How well do first-principles methods describe HfRe2 (P63/mmc)?

### Lattice constant a
| source | value | notes |
|---|---|---|
| PBEsol | 5.224 Å | calculated |
| PBE | 5.268 Å | calculated |
| r2SCAN | 5.242 Å | calculated |
| lab | 5.239 Å | - |